C12H14N4NiO6 (P-1): calculated and measured properties

Volume: experiment: 9.86 Å³/atom (298 K, diffraction) | calculated: r2SCAN+rVV10 9.09 Å³/atom